Computed values

## orpiment (As2S3) in No. 14, on the r2SCAN+rVV10 structure
DD-RSH-CAM with spin-orbit coupling results
calculated lowest direct bandgap: 3.21 eV
experiment: As2S3 (phase not stated): smallest direct gap = 2.9 eV (single crystal, optical absorption and reflectivity)

## NiCO3 in No. 167
r²SCANh results
calculated lowest direct bandgap: 4.76 eV

## Ba2SmInSe5 in No. 36
optB86b-vdW results
enthalpy of formation: -1.7 eV/atom

## NaCl-type NaBr, on the r2SCAN+rVV10 structure
G₀W₀@HSE06 results
calculated lowest direct bandgap: 7.48 eV
experiment: band gap = 7.7 eV (single crystal)

## Ba3Ta2Se9 in No. 14
LAK results
enthalpy of formation: -1.4 eV/atom

## ferroelectric NaNO2
MS2 results
cell parameter a: 3.527 angstrom
cell length b: 5.382 angstrom
c-axis length: 5.514 angstrom
experiment: a = 3.665, b = 5.358, c = 5.67 Å (diffraction, on the paper's own axes)

## LaVO4 in No. 14
LDA results
mean atomic volume: 13 A^3/atom
experiment: volume = 13.91 Å³/atom (diffraction)

## TbN in Fm-3m
BLYP results
cell parameter a: 5.002 angstrom
experiment: a = 4.93 Å (powder)

## FeB-type YPt
PBE0 results
cell parameter a: 6.997 angstrom
cell length b: 4.538 angstrom
c-axis length: 5.562 angstrom

## C14 NbMn2
HSEsol results
remark: in its own antiferromagnetic order
net spin moment: 0.0 μB/atom

## L12 TiRh3
vdW-DF2 results
longitudinal acoustic velocity (vL): 5.79 km/s
transverse speed of sound: 3.27 km/s
Debye temperature: 433 K
experiment: Debye temperature = 526 K (calorimetric)

## Li(H2SeO3)(HSeO3) in No. 7
RPBE results
remark: it relaxed far from the starting structure
mean atomic volume: 18 A^3/atom
experiment: volume = 10.82 Å³/atom (diffraction)